Computed values

Calculations on GaAs, doped with 10^20.65 cm⁻³ Be, grown at 900 °C with anion share 0.7 with VASP (PBEsol with hybrid band edges) yield a common logarithm of the number of holes per cubic centimeter of 20.29 and a chemical-potential supersaturation of 0.0368 eV.
With VASP (PBE), we obtain for ZrN electrode on a HfO2/SiO2 bilayer (1.8 nm/0.7 nm) with 3 oxygen-plane and 4 contact-plane vacancies a Vth of -0.219 V, a channel sheet carrier density of 14.9 10¹²/cm² and an EWF of 3.99 eV.
Calculations on Sr2PdO3 in Immm with r²SCAN+rVV10 yield a ρ of 6.13 g cm⁻³, an energy above the lowest-energy combination of other phases of -39 meV atom⁻¹ and an E_coh of 5.15 eV atom⁻¹. In experiments on it, the density is 6.06 g/cm³ (X-ray density, X-ray powder diffraction).
Calculations on SrPd2Ge2 in I4/mmm, No. 139 with r²SCAN+rVV10 yield a ρ of 7.56 g cm⁻³, an energy above the lowest-energy combination of other phases of -33 meV atom⁻¹, an E_coh of 4.53 eV atom⁻¹ and an electronic density of states at the Fermi level N(EF) of 0.54 per eV per atom.
With PBEsol, we obtain for the type-B NiSi2/Si interface with 1/3 ML Al in plane 0 and a doping concentration of 3 × 10²⁰ cm⁻³ an interfacial work of separation of 2.61 J/m² and an energy depth of EF within the slab's own electronic bands of 0.00 eV.
Calculations on cadmium diphosphate in C2/m, No. 12 (ion: Mn2+) with r²SCAN+U, scaled to measurement yield a Mn²⁺ emission energy (r2SCAN+U) of 2.10 eV.
Calculations on Lu5Ni2Sb in I4/mcm with r²SCAN yield a net magnetic moment μ of 0.00 μB/atom.
Calculations on Na-doped SnS (10^19.5 cm⁻³) grown at 300 °C with an anion share of 1 with our DFT code (r²SCAN) yield a common logarithm of the number of holes per cubic centimeter of 19.62 and a chemical-potential supersaturation of -0.156 eV.
Calculations on BaLaFeH7 in F-43m with r²SCAN yield a ρ of 5.20 g cm⁻³, an energy above the lowest-energy combination of other phases of 151 meV atom⁻¹ and an E_coh of 3.08 eV atom⁻¹.
Calculations on CsPd3Tl2 (0001) in P-3m1, No. 164 (alt. termination) with r²SCAN+rVV10 yield a specific surface energy of 0.57 J/m².
With r²SCAN, we obtain for Ca3Ni8Rh in R-3m a ρ of 6.59 g cm⁻³, an energy above the lowest-energy combination of other phases of 2 meV atom⁻¹, an E_coh of 4.24 eV atom⁻¹ and an electronic density of states at the Fermi level N(EF) of 0.72 per eV per atom.
Calculations on zinc-blende boron monophosphide with HSE06 yield a theoretical Eg^dir of 4.34 eV. Measurements on BP (F-43m) find a smallest direct gap of 4.25 eV (film, photo- and electroreflectance).
Calculations on hexagonal yttrium monoaluminate in P63/mmc, No. 194 with r²SCAN yield a bulk modulus of 188 GPa. When YAlO3 (GdFeO3-type perovskite, Pnma) is measured, the bulk modulus is 192 GPa (isothermal, from high-pressure compression).
Calculations on scandium orthoaluminate in P63cm, No. 185 with r²SCAN yield a V/N of 10.2 A^3/atom. As measured, ScAlO3 (Pnma) has a volume of 9.30 Å³/atom (293 K, diffraction).
With our DFT code (LDA), we obtain for ⅔ CN + ⅓ As on the C face of 3C-SiC(111) a grafting energy E_graft of 0.160 eV per site, a depth of the valence band maximum below the vacuum level of 10.0 eV and an EA of 8.72 eV.
Calculations on Nb-doped MoS2 (10^20.3 cm⁻³) grown at 700 °C with an anion share of 0.7 with VASP (PBEsol) (remark: in holes, at the solubility limit) yield a doping limit in cm⁻³ (log10) of 20.64.
With HSE06, we obtain for Ca2CdBr6 in R-3, No. 148 a theoretical Eg^dir of 4.61 eV.
With HSE06, we obtain for Au2WTe4 in I-42m, No. 121 a theoretical Eg^dir of 0.92 eV.
With r²SCAN, we obtain for Mo5N6 (11-22) in P63/mcm, No. 193 a specific surface energy of 2.09 J/m².
With r²SCAN, we obtain for cadmium diarsenate in Fd-3m, No. 227 a formation energy of -1.31 eV atom⁻¹.
Calculations on HfSiO4 in I41/amd with HSE06 yield a theoretical Eg^dir of 7.66 eV.
Calculations on LaCuGe in P63/mmc with r²SCAN yield a net magnetic moment μ of 0.00 μB/atom.
Calculations on Cu on Cu(100) at +2% strain, at 470 K and 0.2 ML/s with VASP (PBE) yield an adatom diffusion barrier on a flat terrace of 0.575 eV, a total barrier for downward step crossing of 0.671 eV, a log₁₀ of the nucleation density in islands/cm² of 11.76, a fraction of the seed layer still exposed at 1 ML of 4.05 % and a fraction of atoms incorporated into the seed layer by exchange of 0.0 %.
With r²SCAN, we obtain for SrHf2Pd2 in I4/mmm a theoretical band-gap energy of 0.00 eV.
Calculations on K3IrCl6 in P21/c, No. 14 with HSE06 yield a theoretical band-gap energy of 3.71 eV.
Calculations on Nb-doped WS2 (10^20.1 cm⁻³) grown at 1100 °C with an anion share of 0.8 with HSE06 defect energies with mass action (remark: in holes, at the solubility limit) yield a doping limit in cm⁻³ (log10) of 20.66.
Calculations on Tb2ScNi2 in C2/m, No. 12 with r²SCAN yield a formation energy of -0.33 eV atom⁻¹.
With r²SCAN, we obtain for ReRh2Pt in P4mm, No. 99 a formation energy of -0.12 eV atom⁻¹.
With r²SCAN+U, scaled to measurement, we obtain for melilite-type Ba2ZnGe2O7 a Mn²⁺ emission energy (r2SCAN+U) of 2.34 eV.
Calculations on La3Pt4Cu4 (121) in Immm, No. 71 with r²SCAN yield a molecular CH4 adsorption energy (DFT, r2SCAN) of -0.22 eV.
Calculations on the (001) surface of Cu2Al2SeS3 in C2 (against: water) with HSE06, with the vacuum from r²SCAN+rVV10 yield a HSE06 ionization potential of 6.21 eV and a HSE06 electron affinity of 3.26 eV.
Calculations on the (0001) surface of PdO2 in P-3m1 with rev-vdW-DF2 yield a specific surface energy of 0.17 J/m².